Calculated properties

- Y6Sb3Te2Se in C2/m: r2SCAN+SOC density of states within about 0.4 eV of the Fermi energy 0.382 states/eV per atom
- Nb2MoZn in P4/mmm, -2.25% uniaxial strain along [110]: PBEsol+SOC (remark: doubtful) average v$_F$ 4.091 10⁵ m/s
- rocksalt ZnTe: HSE06 V/N 23.6 Å³/atom [lab value: ZnTe (F-43m): volume = 28.08 Å³/atom (diffraction)]
- monoclinic ScTaO$_4$ (scandium tantalum oxide) in P2$_1$/c: PBEsol harmonic mean of the directional hole effective masses 2.722 m0, polycrystalline shear modulus in the Voigt-Reuss-Hill approximation 101.3 GPa, VRH Young's modulus 261.3 GPa, ν (Hill average) 0.290, aggregate compressional wave velocity V$_P$ 7.094 km s⁻¹
- MgAg2Se4 in I41/a: TM calculated E$_g$ 0.00 eV
- monoclinic ordered MoGe$_{0.5}$Si$_{1.5}$ in C2: r²SCAN V/N 13.7 Å³/atom
- hexagonal LaAgAs (lanthanum silver arsenide) in P6$_3$/mmc: LDA heat of formation -0.84 eV/atom
- tetragonal AlGa$_2$Ge (aluminum gallium germanide) in P4/mmm: MS-B86bl density of states within about 0.2 eV of the Fermi energy 0.383 states/eV per atom
- hexagonal RbTaSe$_2$ (rubidium tantalum selenide) in P-6m2: LDA heat of formation -0.97 eV/atom
- tetragonal ZrTi$_2$CdIn$_2$ intermetallic in I4/mmm: BEEF-vdW heat of formation -0.10 eV/atom
- SrAg6F8 in R-3: PET-MAD-S 1.6 (machine-learned potential) compression modulus 62 GPa
- Be2SnSiAs4 in I-4, -1.6% biaxial strain in the (110) plane: PBEsol ΔE vs. the undeformed cell 5.456 meV/atom, mean in-plane stress (negative in compression) -2.738 GPa
- trigonal LuNi$_2$P$_2$ (lutetium nickel phosphide) in P-3m1: r²SCAN phonon contribution to the basal-plane electrical resistivity at 300 K 22.54 μΩ·cm, phonon contribution to the c-axis resistivity at 300 K 34.42 μΩ·cm, EPC constant λ 0.596, electron mean free path (EMFP) at 300 K 4.958 nm
- full-Heusler MnCo$_2$Si: HSE06 calculated E$_g$ 0.00 eV [lab value: band gap = 0 eV (full-Heusler, metallic, no gap)]
- Al4As3Sb in P3m1: PBEsol+D3(BJ) conduction-band effective mass 0.16 m0
- Cs2KLaCl6 in Fm-3m: PBEsol (remark: without LO-TO splitting) highest phonon wavenumber at q = 0 (without LO–TO splitting) 275 1/cm
- hexagonal Ta$_2$Hf$_2$MoP$_5$ (tantalum hafnium molybdenum phosphide) in P-6m2: PBEsol density of states within about 0.2 eV of the Fermi energy 0.593 states/eV per atom, polycrystalline shear modulus in the Voigt-Reuss-Hill approximation 107.3 GPa, VRH Young's modulus 269.8 GPa, second-order elastic constant C$_{11}$ 259.1 GPa, second-order elastic constant C$_{12}$ 116.1 GPa, second-order elastic constant C$_{13}$ 143.6 GPa
- orthorhombic PNO$_2$F$_6$ in Cmmm, at 1.5 GPa: HSE06+D3 calculated lowest direct bandgap 5.517 eV
- orthorhombic In$_4$GaBP$_6$ in C222: PET-OMat-S (machine-learned potential) V/N 22.5 Å³/atom
- NaLiZrSe3 in C2/m, -1.6% biaxial strain in the (001) plane: r²SCAN V/N 22.0 Å³/atom
- orthorhombic AlBAsSb in Pmm2: PET-OMat-S (machine-learned potential) compression modulus 75 GPa
- tetragonal La$_2$ZnO$_4$ (lanthanum zinc oxide) in I4/mmm: PBEsol conduction-band effective mass 0.32 m0
- TiPtNiZn in I-4m2, -2.25% uniaxial strain along [100]: vdW-DF-cx calculated E$_g$ 0.00 eV
- triclinic SbAsO$_2$F$_2$ in P1: HSE06+D3(BJ) calculated E$_g$ 4.85 eV
- tetragonal TiNbCN in P4/mmm, with the lattice vectors of ZrNbCN: PBEsol density of states within about 0.2 eV of the Fermi energy 0.437 states/eV per atom, average v$_F$ 6.493 10⁵ m/s
- 1T-TiS2 in P-3m1, +2% uniaxial strain along [11-20]: r2SCAN+D3(BJ) (remark: without LO-TO splitting) highest phonon wavenumber at q = 0 (without LO–TO splitting) 373 1/cm
- cubic LaH$_2$, (110) in-plane biaxial strain of +3%, no out-of-plane cell relaxation: PBEsol density of states within about 0.2 eV of the Fermi energy 0.338 states/eV per atom, average v$_F$ 4.848 10⁵ m/s, isotropically averaged Drude plasma energy 3.766 eV, orientation-averaged ρλ product 17.56 10⁻¹⁶ Ω m², ΔE vs. the undeformed cell 12.57 meV/atom, mean in-plane stress (negative in compression) 4.322 GPa [lab value: LaH2 (Fm-3m): plasma energy = 3.88 eV (film, ellipsometry)]
- hexagonal BaMgPH in P6$_3$mc, (0001) biaxial strain, ε = -3%: r2SCAN+D3(BJ) ΔE vs. the undeformed cell 14.94 meV/atom, mean in-plane stress (negative in compression) -3.571 GPa
- cubic BeZn$_3$S$_4$ (beryllium zinc sulfide) in P-43m: PBEsol calculated lowest direct bandgap 2.779 eV
- tetragonal ZrTiMo intermetallic in I4mm: PBEsol density of states within about 0.2 eV of the Fermi energy 1.534 states/eV per atom, average v$_F$ 2.520 10⁵ m/s, second-order elastic constant C$_{11}$ 222.0 GPa, second-order elastic constant C$_{12}$ 89.30 GPa, second-order elastic constant C$_{13}$ 93.48 GPa, second-order elastic constant C$_{33}$ 181.1 GPa
- trigonal Zr$_3$S$_4$Te$_2$ in P3m1, (0001) biaxial strain, ε = -3%: LDA density of states within about 0.2 eV of the Fermi energy 0.288 states/eV per atom
- orthorhombic RuAl$_2$ intermetallic in Fddd: r²SCAN unit cell dimension a 4.707 angstrom, unit-cell parameter b 7.979 angstrom, lattice parameter c 8.783 angstrom, ρ$_{calc}$ 6.244 g/cm³, mean NN distance 2.570 angstrom, shortest Ru nearest-neighbour distance 2.570 angstrom [lab value: a = 8.011, b = 4.716, c = 8.788 Å (orthorhombic TiSi2 type, ceramic, powder XRD, on the paper's own axes), density = 6.206 g/cm³ (X-ray)]